Sc2SnHfO6 (R-3) (pressure: 3 GPa) was studied in PBE, where its computed smallest direct gap equals 2.707 eV.

As measured, YNbO4 (monoclinic fergusonite, C2/c) at ambient pressure has a band gap of 4.55 eV (powder, UV-vis diffuse reflectance). YNbO4 (P21) (at 6 GPa) was studied in HSE06, where its computed smallest direct gap equals 3.987 eV.

When unstrained ZrO2 (monoclinic, P21/c) is measured, the smallest direct gap is 5.3 eV (electron energy loss spectroscopy). anatase-type ZrO2 (I41/amd) (-1% biaxial strain in the (110) plane) was studied in LDA, where its computed smallest direct gap equals 4.028 eV.

Experimentally, GaP (P63mc) has a band gap of 2.19 eV (nanostructure, film, 10 K, photoluminescence excitation). 2H-GaP (+1.5% [1-100] uniaxial strain) was studied in WC, where its computed smallest direct gap equals 1.122 eV.

MgScSe2I (I-4m2) was studied in LDA, where its computed smallest direct gap equals 1.765 eV.

ZnIn2SiO6 (R-3) was studied in LDA, where its computed smallest direct gap equals 1.534 eV.

KAg2AsO4 (I-42m) was studied in HSE06, where its computed smallest direct gap equals 2.674 eV.

GaAl2AsSb2 (Imm2) was studied in PBEsol0, where its computed smallest direct gap equals 1.961 eV.

Within LDA, a free-standing 2D crystal of ZrSe2 is found to have a computed smallest direct gap of 1.027 eV.

TaNS (C2/m) was studied in PBEsol, where its computed smallest direct gap equals 1.177 eV.

When InSe (R3m) is measured, the smallest direct gap is 1.35 eV (rhombohedral). γ-InSe was studied in PBE+D3(BJ), where its computed smallest direct gap equals 0.322 eV.

Within PBE, ordered Ge1.5Si1.5N4 (R3) (-4.5% (0001) biaxial strain) is found to have a computed smallest direct gap of 3.405 eV.

ScZnAlO4 (R3m) was studied in AM05, where its computed smallest direct gap equals 2.582 eV.

Cs2CuInBr6 (I4/mmm) was studied in HSE06, where its computed smallest direct gap equals 1.928 eV.

As measured, unstrained SnS2 (P-3m1) has a smallest direct gap of 2.88 eV (optical measurement). Within GLLB-SC, 2H-SnS2 (P-3m1) (+1.6% biaxial strain in the (0001) plane, other dimensions held) is found to have a computed smallest direct gap of 2.516 eV.

Within HSE06@PBE, spinel CdIn2O4 is found to have a computed smallest direct gap of 2.503 eV.